Simulation summary

crystal & space group & system & method & result & experimental value \\
\hline
CuHg2AlTe4(110) slab & Pmn21 & another cut of the same face & DFT (r2SCAN) & surface energy 0.24 J/m2 & - \\
delta-Cr & - & - & OFR2 & magnetic moment 0.00 μB/atom & - \\
Y2Fe14Ga3C2 & C2/m & - & DFT (r2SCAN) & bulk modulus 136 GPa & - \\
Ag2HgSnTe4 & I-42m & - & hybrid DFT (HSE06) & formation energy -0.25 eV/atom & - \\
CsPI3(011) slab & P21/c & - & r²SCAN+rVV10 & surface energy 0.21 J/m2 & - \\
alarsite (AlAsO4) & - & - & hybrid DFT (HSE06) & calculated least direct gap 6.34 eV & - \\
Pd3Pb & Pm-3m & - & DFT (r2SCAN) & formation energy -0.31 eV/atom & formation enthalpy -118.4 kJ/mol (high-temperature direct synthesis calorimetry) \\
Sc2CdGe2(310) slab & P4/mbm & - & DFT (r2SCAN) & work function 3.96 eV & - \\
Ca2CdSb2 & Pnma & - & G0W0@r²SCAN (with r²SCAN's spin-orbit coupling added) & calculated least direct gap by G0W0 with spin-orbit coupling 1.13 eV; calculated excess of the least direct gap over the band gap by G0W0 with spin-orbit coupling 0.00 eV & - \\
MgGeTeO6 & P42nm & - & r²SCAN+rVV10 & calculated band gap 2.01 eV & - \\
SrGa2Si2O8 & C2/c & - & DFT (r2SCAN) & formation energy -2.77 eV/atom & - \\
MgMnO(PO4) & Cc & - & r²SCAN+U & bulk modulus 118 GPa & - \\
CdSiN2 & Pna21 & - & hybrid DFT (HSE06) & formation energy -0.61 eV/atom & - \\
Li2BeSiO4 & Pc & - & r²SCAN+rVV10 & magnetic moment 0.00 μB/atom & - \\
tetragonal SrMoO4 & - & - & r²SCAN+rVV10 & shear modulus 37 GPa; Young's modulus 96 GPa & shear modulus 33 GPa, Young's modulus 87 GPa \\
Cu2MgGeTe4 & I-42m & - & DFT (r2SCAN) & formation energy -0.34 eV/atom & - \\